1. SeF₄ [P2₁2₁2₁, no. 19]: HSE06@PBE calculated band gap Eg 5.58 eV
2. B2 MnZn, -0.8% biaxial strain in the (001) plane: r2SCAN meta-GGA net spin moment 0.00 μB/atom
3. Au₂AgSn₃ [P-3m1, no. 164]: MACE-MPA-0 (machine-learned potential) cell volume per atom 24.0 Å³ per atom
4. Hg₂PbP₂ [P-4m2, no. 115], at 3 GPa: DFT (PBE) density of states within about 0.2 eV of the Fermi energy 0.456 states/eV per atom
5. PbFCl-type ZrOS, +2% biaxial strain in the (001) plane: r2SCAN meta-GGA E(ε) − E(0) 10.90 meV per atom, average of the two in-plane principal stresses (tension taken as positive) 6.136 GPa
6. ScCu₃In₂O₆ [C2/m, no. 12]: MACE-MPA-0 (machine-learned potential) (remark: without LO-TO splitting) highest phonon wavenumber at q = 0 (without LO–TO splitting) 630 cm-1
7. LiLaTa2O6 [P4/mmm]: r2SCAN meta-GGA density of states within about 0.2 eV of the Fermi energy 0.272 states/eV per atom
8. Nb₂Zr₂N₃ [I4/mmm, no. 139]: DFT-LDA density of states within about 0.2 eV of the Fermi energy 0.479 states/eV per atom
9. GeSi₅ [Pmma, no. 51]: DFT (PBE) (remark: without LO-TO splitting) highest phonon wavenumber at q = 0 (without LO–TO splitting) 492 cm-1
10. 2H-WSSe [P63mc]: SevenNet-l3i5+D3(BJ) (machine-learned potential) energy relative to the P-6m2 ordering 3.168 meV per atom
11. HfSiC₂ [P3m1, no. 156]: DFT (PBEsol) hole effective mass (harmonic mean over directions) 0.803 mₑ
12. ordered PdTe₀.₅Se₁.₅ [P2₁, no. 4]: DFT (PBE) density of states within about 0.4 eV of the Fermi energy 0.564 states/eV per atom
13. Pt₃CoSi₄ [Pm, no. 6]: PET-OMat-S (machine-learned potential) lowest optical phonon frequency at Γ (imaginary shown as negative) 50.96 cm-1
14. YScO₃ [P6₃/mmc, no. 194], -1.2% biaxial strain in the (10-10) plane: PET-MAD-S 1.6 (machine-learned potential) E(ε) − E(0) 3.141 meV per atom, average of the two in-plane principal stresses (tension taken as positive) -3.099 GPa
15. Fe₄Pt₅Ni₇ [P-4m2, no. 115], +3% shear strain between [100] and [001]: MACE-MPA-0 (machine-learned potential) E(ε) − E(0) 4.350 meV per atom, shear stress σs 3.614 GPa
16. LiAu₇O₄ [C2/m, no. 12]: SevenNet-l3i5 (machine-learned potential) (remark: without LO-TO splitting) highest phonon wavenumber at q = 0 (without LO–TO splitting) 652 cm-1
17. Bi2RuAlO6 [R-3]: MACE-MPA-0 (machine-learned potential) (remark: without LO-TO splitting) highest phonon wavenumber at q = 0 (without LO–TO splitting) 578 cm-1
18. LuScSi₂O₇ [C2, no. 5]: r2SCAN meta-GGA cell volume per atom 12.0 Å³ per atom
19. NaCuAs [P6₃/mmc, no. 194]: DFT (PBE) lowest optical phonon frequency at Γ (imaginary shown as negative) 35.60 cm-1
20. CaSn2ZnS4 [P4mm], at 2 GPa: rVV10 cell volume per atom 22.8 Å³ per atom
21. Gd₂Tl₂SbBi₃ [P6/mmm, no. 191]: PBE+U net spin moment 0.00 μB/atom
22. LaScO₃ [P-3m1, no. 164], on the lattice of LaYO3: mBJ me* 1.66 mₑ
23. Fe₄CoPd [Pm, no. 6]: DFT-LDA net spin moment 2.04 μB/atom
24. PbCdSb4O12 [P-31m]: DFT (PBEsol) calculated band gap Eg 1.77 eV
25. ZrMoN₂ [P-3m1, no. 164], at 7.5 GPa: SevenNet-l3i5 (machine-learned potential) cell volume per atom 11.2 Å³ per atom
26. GaAlNAs [P3m1], +1.6% biaxial strain in the (0001) plane: r2SCAN meta-GGA density of states within about 0.2 eV of the Fermi energy 0.082 states/eV per atom
27. LaTaO₄ [P-4m2, no. 115]: HSEsol calculated band gap Eg 3.42 eV
28. TiZr3N4 [Cmmm]: DFT (PBE) density 6.782 g/cm³, mean nearest-neighbour distance 2.239 Å, lattice parameter a 6.383 Å, b lattice parameter 9.043 Å, length of lattice vector c 3.203 Å, mean bond length between the Ti site and its 6 nearest neighbours 2.217 Å
29. baddeleyite-type TiO2 [P21/c]: DFT (PBE) cell volume per atom 10.0 Å³ per atom [lab value: volume 8.68 Å³/atom (diffraction)]
30. MnGe [P2₁3, no. 198]: DFT (PBEsol) net spin moment 0.94 μB/atom [lab value: saturation moment per atom 0.95 μB (B20, in a saturating field, 5 K, approximate; field-induced technical saturation above about 13 T, helimagnet, magnetization curves)]
31. Ba₂MgCl₆ [P-3m1, no. 164]: DFT (PBE) density 3.178 g/cm³, mean nearest-neighbour distance 2.867 Å, lattice parameter a 5.173 Å, length of lattice vector c 11.54 Å, mean first-shell distance at the Cl site 3.326 Å
32. Pt₂NCl [P-4m2, no. 115], +0.8% biaxial strain in the (001) plane: DFT (PBE) calculated band gap Eg 0.00 eV